LiFeS2 (space group I-42d, no. 122) / r2SCAN+rVV10 / theoretical least direct gap 1.53 eV
NaVF3 (space group Pnma, no. 62) / HSE / theoretical least direct gap 3.66 eV
Sr3V2O8 (space group R-3m) / r2SCANh / theoretical least direct gap 5.23 eV / density 4.50 g/cm³; vs measured: optical gap = 3.85 eV (rhombohedral, fundamental absorption boundary, optical absorption)
Be3(AsO4)2·2H2O (space group C2/c, no. 15) / r2SCAN+rVV10 / theoretical least direct gap 5.17 eV
NaCl-type BaSe / HSE / theoretical least direct gap 3.04 eV; vs measured: smallest direct gap = 3.66 eV (NaCl structure, 2 K, at X)
Rb2AlF5 (space group P4/mmm, no. 123) / HSE / theoretical least direct gap 8.22 eV / density 3.28 g/cm³ / energy above competing phases -17 meV/atom
ordered CrSe0.75S0.25 (space group P2, no. 3) / HSE / theoretical least direct gap 1.78 eV
LiGaTe2 (space group Pna21, no. 33) / HSE / theoretical least direct gap 2.64 eV; vs measured: LiGaTe2 (I-42d): band gap = 2.41 eV
trirutile-type Al2TeO6 / GGA-PBE / theoretical least direct gap 1.88 eV
MgHfO3 (space group R-3) / r2SCAN0 / theoretical least direct gap 7.96 eV / density 7.36 g/cm³ / energy above competing phases 69 meV/atom
RaSiF6 (space group R-3m, no. 166) / HSE / theoretical least direct gap 9.53 eV / density 5.41 g/cm³ / energy above competing phases -141 meV/atom
Ag2S4O13 (space group C2, no. 5) / HSE / theoretical least direct gap 5.12 eV